Computed values

Compound & Space group & Case & Method & Remark & Result & measured \\
\hline
tetragonal magnesium boron nitride & P4/mmm & - & PET-MAD-S 1.6 (machine-learned potential) & without LO-TO splitting & top optical phonon 1748 cm⁻¹ & - \\
monoclinic Cl₄CuIn₂ & C2/m & - & rVV10 & - & bulk modulus 23 GPa & - \\
rhombohedral BaIPb & R3̄m & ε_[112̄0] = +2%, uniaxial & MACE-MPA-0+D3(BJ) (machine-learned potential) & - & volume 42.7 Å³ per atom & - \\
rhombohedral Ga₂LuN₅Sc₂ & R3̄m & - & DFT-LDA & doubtful: it includes the strain energy of another functional's geometry & energy of formation -1.41 eV per atom & - \\
triclinic Bi₄O₇ & P1̄ & +1.5% biaxial strain parallel to (100) & HSE06 hybrid DFT & - & calculated smallest direct gap 2.421 eV & unstrained Bi4O7 (P-1): band gap = 1.89 eV (optical gap quoted from earlier work) \\
In4Co4BiSb3 & P-43m & +1% uniaxial strain along [110] & rVV10 & - & density of states within about 0.4 eV of the Fermi level 0.767 states/eV per atom & - \\
tetragonal AgMgSn₂Sr & I4̄m2 & - & WC & - & energy of formation -0.47 eV per atom & - \\
trigonal AgIn₃La₂ & P3m1 & under an applied pressure of 1.5 GPa & DFT-LDA & - & calculated band gap 0.00 eV & - \\
tetragonal Ga₃P₂Sb & I4̄m2 & under an applied pressure of 3 GPa & DD-PBE0 & - & calculated band gap 0.98 eV & Ga3P2Sb (alloy, F-43m): band gap = 1.65 eV (film) \\
orthorhombic O₆P₂Pd & Pmna & ε_[100] = -1.5%, uniaxial & r2SCAN meta-GGA & - & lowest optical phonon at the zone centre (negative if imaginary) 34.36 cm⁻¹ & - \\
cubic GeW₇ & Pm3̄ & in the V₇Ge lattice & HSE06 hybrid DFT & - & density of states within about 0.2 eV of the Fermi level 0.408 states/eV per atom & - \\
trigonal Hg₂SeTe₅Zn₄ & P3m1 & - & MACE-MPA-0 (machine-learned potential) & without LO-TO splitting & top optical phonon 189 cm⁻¹ & - \\
rhombohedral NaS₂Zr & R3̄m & - & r2SCAN meta-GGA & - & volume 19.8 Å³ per atom & - \\
monoclinic Se₄Sn₂TaTe₂ & C2/m & +0.5% biaxial strain parallel to (001) & r2SCAN+D3(BJ) & - & calculated band gap 0.00 eV & - \\
triclinic Ag₄S₂SeSn₂Te₃ & P1 & - & GGA-PBEsol & - & energy of formation -0.13 eV per atom & - \\
Ag2Cu2InSn & I4mm & - & r2SCAN meta-GGA & - & density of states within about 0.2 eV of the Fermi level 0.346 states/eV per atom & - \\
tetragonal CuRh₂W & I4/mmm & - & PET-OMat-S (machine-learned potential) & - & lowest optical phonon at the zone centre (negative if imaginary) 125.7 cm⁻¹ & - \\
tetragonal Br₆InSeTl & I4̄ & - & r2SCAN+rVV10 & doubtful: it includes the strain energy of another functional's geometry & energy of mixing from Tl2SeBr6 and In2SeBr6 in the I4/m structure 0.041 meV/atom & - \\
tetragonal Cl₂FRb & P4/mmm & ε_[100] = +0.5%, uniaxial & DFT-LDA & - & volume 24.4 Å³ per atom & - \\
cubic AuCuMgY & F4̄3m & - & PET-OMat-S (machine-learned potential) & - & longitudinal speed of sound in a polycrystal 3.369 km/s; transverse speed of sound in a polycrystal 1.120 km/s; elastic Debye temperature 140.4 K & - \\
rhombohedral MoTa₂W₄ & R3̄m & ε_[0001] = +0.8%, uniaxial & r2SCAN meta-GGA & without LO-TO splitting & top optical phonon 240 cm⁻¹ & - \\
monoclinic KLaRbTe₄Y & P2/m & +1.6% biaxial strain parallel to (001) & PET-OMat-S (machine-learned potential) & without LO-TO splitting & top optical phonon 152 cm⁻¹ & - \\
trigonal K₂PSbSn₂ & P3m1 & - & HSE06 hybrid DFT & without LO-TO splitting & top optical phonon 278 cm⁻¹ & - \\
tetragonal CaCuLa₂Sr & P4/mmm & - & r2SCAN+SOC & - & density of states within about 0.2 eV of the Fermi level 1.654 states/eV per atom & - \\
monoclinic Ag₂Au₂Ba₂GeSn₃ & C2 & - & HISS+SOC & - & calculated band gap 0.00 eV & - \\
NaFeS2 & C2/m & - & DFT-LDA & not the ground state; doubtful & volume 17.4 Å³ per atom & NaFeS2 (I222): volume = 22.84 Å³/atom (diffraction) \\
orthorhombic AuIn₂Pd & Immm & - & HSE06 hybrid DFT & - & density of states within about 0.4 eV of the Fermi level 0.210 states/eV per atom & - \\
orthorhombic C₃Si₂Zr & Imm2 & - & evGW@r2SCAN & - & calculated band gap 0.85 eV & - \\
tetragonal Mo₃Sn & P4/mmm & - & N12 & - & density of states within about 0.2 eV of the Fermi level 1.118 states/eV per atom; mean Fermi velocity 3.565 10⁵ m/s & - \\
tetragonal Au₂CaMg & P4/mmm & - & r2SCAN meta-GGA & - & density of states within about 0.4 eV of the Fermi level 0.373 states/eV per atom & - \\
cubic CoNi₃S₄ & P4̄3m & - & MACE-MPA-0 (machine-learned potential) & - & volume 16.4 Å³ per atom & - \\
tetragonal MoW₅ & P4/mmm & - & r2SCAN-L & - & volume 16.1 Å³ per atom & - \\